Simulation summary

We ran SevenNet-l3i5 (machine-learned potential) on Zr$_{2}$TiWN$_{4}$ in C2/m and found that its cell volume per atom is 11.2 Å3/atom. When CaVCrB$_{6}$ in Imm2 (under biaxial strain of -1.6% in the (001) plane) is calculated with r²SCAN, the cell volume per atom is 9.2 Å3/atom. When Ca₂LaRuO₆ in C2/m, #12 is calculated with r²SCAN, the cell volume per atom is 13.9 Å3/atom. When SrBiCuS$_{2}$Se in Cmcm is calculated with r²SCAN, the cell volume per atom is 24.1 Å3/atom. We ran HSE on MgLaNi$_{2}$Bi$_{2}$ in P$\bar{3}$m1 and found that its cell volume per atom is 21.3 Å3/atom. We ran PET-OMAD-S (machine-learned potential) on Pd8TeS in P-4 and found that its cell volume per atom is 15.7 Å3/atom. When ordered Hf$_{0.2}$Ti$_{0.8}$Se$_{2}$ in P$\bar{3}$m1 is calculated with r2SCAN+D3(BJ), the cell volume per atom is 22.5 Å3/atom. We ran r²SCAN on La$_{2}$Li$_{3}$AlSn$_{4}$ in P$\bar{4}$m2 and found that its cell volume per atom is 23.4 Å3/atom. We ran PET-OMAD-S+D3(BJ) (machine-learned potential) on SnSc$_{6}$Te$_{10}$ in R$\bar{3}$m and found that its cell volume per atom is 27.0 Å3/atom. When Au$_{5}$Zn$_{4}$Sn in P4/mmm is calculated with GGA-PBEsol, the cell volume per atom is 16.5 Å3/atom. We ran PET-OMAD-S (machine-learned potential) on Li8AgAuBr6 in Immm and found that its cell volume per atom is 19.7 Å3/atom. When In$_{5}$AlP$_{6}$ in Pm (under biaxial strain of +0.75% in the (010) plane) is calculated with GGA-PBEsol, the cell volume per atom is 24.7 Å3/atom. Experimentally, unstrained NbTe2 (C2/m) has a volume of 26.20 Å³/atom (diffraction). We ran HSE06+D3(BJ) on NbTe2 in P-6m2 (-1% uniaxial strain along [1-100]) and found that its cell volume per atom is 23.8 Å3/atom. In experiments on KNbO3 (P4mm), the volume is 12.98 Å³/atom (diffraction). When tetragonal potassium niobate is calculated with vdW-DF2, the cell volume per atom is 13.9 Å3/atom. We ran DFT-LDA on Sc$_{2}$PBi in P6$_{3}$/mmc and found that its cell volume per atom is 21.1 Å3/atom. When TaRe$_{3}$Se$_{6}$Te$_{2}$ in P$\bar{6}$m2 is calculated with rev-vdW-DF2, the cell volume per atom is 22.3 Å3/atom. When ScTi2VO6 in R3 (R3 order with 100% unlike pairs) is calculated with GGA-PBEsol (remark: doubtful), the cell volume per atom is 10.5 Å3/atom. When trirutile MgBi$_{2}$O$_{6}$ (under biaxial strain of -1% in the (001) plane) is calculated with r²SCAN, the cell volume per atom is 12.6 Å3/atom. When PbTiAs$_{2}$O$_{8}$ in P$\bar{3}$ is calculated with optB86b-vdW, the cell volume per atom is 13.4 Å3/atom. Measurements on C4H10NO5Re (Pca21) at ambient pressure find a volume of 9.40 Å³/atom (100 K, diffraction). When C$_{4}$H$_{10}$NO$_{5}$Re in Pca2$_{1}$ (pressure: 2 GPa) is calculated with HSE06+D3, the cell volume per atom is 8.6 Å3/atom. We ran r²SCAN on Ti$_{3}$TaAl$_{2}$C$_{2}$ in P3m1 (under biaxial strain of -0.75% in the (10$\bar{1}$0) plane) and found that its cell volume per atom is 13.8 Å3/atom. When TaPtSi in Pnma (+0.75% biaxial strain in the (001) plane) is calculated with r2SCAN+D3(BJ)-ATM+SOC, the cell volume per atom is 15.1 Å3/atom. We ran r²SCAN on WNi2Zn3 in P4/mmm and found that its cell volume per atom is 12.6 Å3/atom. We ran GGA-PBEsol on TaP (tantalum phosphide) in Cmcm and found that its cell volume per atom is 14.9 Å3/atom. We ran rVV10 on NbW3Se7Te in P3m1 (-3% uniaxial strain along [1-100]) and found that its cell volume per atom is 22.0 Å3/atom. We ran rev-vdW-DF2 on SnS$_{2}$ (tin disulfide) in R$\bar{3}$m and found that its cell volume per atom is 23.2 Å3/atom. We ran rev-vdW-DF2 on LaClAt2 in R3m (+1% biaxial strain in the (0001) plane) and found that its cell volume per atom is 39.4 Å3/atom. When ordered Ge$_{0.5}$Si$_{0.5}$O$_{2}$ in Fdd2 (uniaxial strain ∥ [001]: +1.5%) is calculated with rigid-ion Morse (force field), the cell volume per atom is 15.4 Å3/atom. When Ti3PbO in Pm-3m is calculated with SevenNet-0 (machine-learned potential), the cell volume per atom is 15.1 Å3/atom. When MnPd$_{4}$CuGa$_{2}$ in P4/mmm is calculated with PET-OMat-S (machine-learned potential), the cell volume per atom is 14.5 Å3/atom. When ordered Mg$_{0.125}$Zn$_{0.875}$O in P3m1 is calculated with GGA-PBEsol, the cell volume per atom is 11.9 Å3/atom. When AuSbAs in P213 is calculated with GGA-PBEsol, the cell volume per atom is 22.2 Å3/atom.